First-principles data

YPtBi (F-43m), (110) surface, 11.9 Å film by HSE06 (remark: doubtful: the step to a band edge, which was taken from another method's bands, may not hold here) → calculated E$_g$ (direct) 0.211 eV
Na6ZnSe4 (P63mc), S substituting for Se (7-fold site), 1 in 16 by PBEsol → lattice constant a 9.262 Å, unit cell dimension c 7.070 Å, average distance from the impurity site to its closest neighbour 2.350 Å, relative change in mean atomic volume -0.647 %
Sn$_3$GeF$_8$ (C2) by PBE → D$_{calc}$ 4.087 g cm⁻³, mean nearest-neighbour distance 2.061 Å, lattice constant a 7.343 Å, unit-cell parameter b 7.533 Å, unit cell dimension c 8.532 Å, β angle of the conventional unit cell 90.68 deg
Ga$_4$Se$_3$S (Pm) by r2SCAN+D3(BJ) → lattice constant a 6.425 Å, unit-cell parameter b 3.710 Å, unit cell dimension c 8.244 Å
HfTaSi2 (R-3m), neutral Si interstitial, 28-atom cell, from the pure elements by LDA (remark: doubtful: it includes the strain energy of another functional's geometry) → formation enthalpy 1.1 eV
Rh$_3$Si$_2$ (P-3m1), (0001) surface plane, t$_{film}$ = 10.1 Å by WC → DOS near E$_F$ (about ±0.2 eV) 0.541 states/eV per atom
antifluorite Rb$_2$Se (Fm-3m), (111) surface plane, t$_{film}$ = 4.6 Å by HSE06@PBE → electron affinity (EA) 1.2 eV
RhNiAs (P4/nmm) by PBEsol → lattice constant a 3.557 Å, unit cell dimension c 6.108 Å; vs lab value: a = 3.55, c = 6.157 Å (zaccariniite, Cu2Sb type)
Na$_2$TaNbO$_6$ (C2), mercury substitutional on sodium (site 2 of 2), x_Hg = 16.7% by PBE → lattice constant a 5.247 Å, unit-cell parameter b 9.748 Å, unit cell dimension c 5.779 Å, ⟨d⟩ from the doped site to its 7 NNs 2.615 Å, relative change in mean atomic volume 4.453 %
B1 TaC, (110) surface plane, t$_{film}$ = 7.8 Å by PET-OMAD-S (machine-learned potential) → surface energy σ 3.5 J/m2; vs lab value: TaC (phase not stated): mean surface energy = 1.29 J/m² (1373 K)
VCoSi (F-43m) by LDA → bulk modulus K 221 GPa
Ba$_2$AlTaO$_6$ (Fm-3m) by MACE-MPA-0 (machine-learned potential) → average volume per atom 13 Å3/atom
Ga$_2$TeSe (P6$_3$mc), neutral copper interstitial, pure-element reservoirs, 72-atom supercell by PBE+D3(BJ) (remark: doubtful) → formation enthalpy 1.3 eV
zinc-blende HfC, (110) surface plane, t$_{film}$ = 14.3 Å by HSE06 → electron affinity (EA) 2.7 eV
Ga6AlInP8 (Pm) by PBE → avg. distance from Al to its 4 NNs 2.375 Å, avg. distance from In to its 4 NNs 2.519 Å
W2Ni (I4/mmm), (110) surface, 9.0 Å film by PBEsol → mean nearest-neighbour distance 2.577 Å, film thickness t from the outermost nuclear positions 6.710 Å, minimum interatomic distance 2.559 Å
Al$_2$AsP (Pmc2$_1$) by RPBE (remark: doubtful: it includes the strain energy of another functional's geometry) → mixing enthalpy with respect to P63mc AlAs and P63mc AlP 5.191 meV atom⁻¹
LaSi2TaO8 (I-4m2), (100) surface, 10.4 Å film by MACE-MPA-0 (machine-learned potential) → surface energy σ 0.4 J/m2
KCl, (001) surface plane, t$_{film}$ = 15.6 Å by PBE0@PBE → electron affinity (EA) 0.6 eV; vs lab value: KCl (Fm-3m): electron affinity = 0.4 eV
Pt$_4$Se$_7$Te (Cm), two-dimensional structure, 2 layers thick by optB88-vdW → calculated band gap 0.0 eV
Ti$_3$CN$_2$ (P-3m1), (10-10) surface plane, t$_{film}$ = 5.2 Å by MACE-MPA-0 (machine-learned potential) → surface energy σ 3.2 J/m2
HfTiO$_4$ (C2/m), (001) surface plane, t$_{film}$ = 13.0 Å by PBE → mean nearest-neighbour distance 1.902 Å, film thickness t from the outermost nuclear positions 12.88 Å, minimum interatomic distance 1.619 Å
PbSnO$_2$ (P4mm), two-dimensional structure, 3 layers thick by rev-vdW-DF2 (remark: doubtful) → ionization potential (IP) 5.6 eV
cubic GeTe (Fm-3m) by r²SCAN (remark: doubtful: it includes the strain energy of another functional's geometry) → formation energy per atom 0.0 eV per atom; vs lab value: GeTe (R3m): formation enthalpy = -49.6 kJ/mol, or -0.257 eV per atom (at 298 K)
alpha-GaF$_3$, iron substitutional on gallium, 1 in every 8 substituted by PBEsol+U → net spin magnetic moment per cell 5 μB, max. atomic spin moment m$_s$ 4.512 μB
AuIn (P4/mmm), (110) surface plane, t$_{film}$ = 13.0 Å by WC (remark: doubtful) → DOS near E$_F$ (about ±0.2 eV) 0.305 states/eV per atom
Hf$_2$SnGeO$_8$ (Immm) by LDA → harmonic mean of the directional hole effective masses 1.654 m0
In$_2$TeSe (Cm), two-dimensional structure, 2 layers thick by LDA → calculated band gap 0.8 eV
WPtNi (Imm2), (100) surface plane, t$_{film}$ = 4.1 Å by PBE → calculated band gap 0.0 eV
TlPF6 (R-3m), Pb substituting for Tl, 1 in 4 by rev-vdW-DF2 (remark: doubtful: it includes the strain energy of another functional's geometry) → substitutional energy 2.3 eV
Ni$_2$In$_3$ (P-3m1), (10-10) surface plane, t$_{film}$ = 7.7 Å by PBE → DOS near E$_F$ (about ±0.2 eV) 0.522 states/eV per atom
BiSbTeSe$_2$ (R3m) by PET-OMat-S+D3(BJ) (machine-learned potential) → formation energy per atom -0.3 eV per atom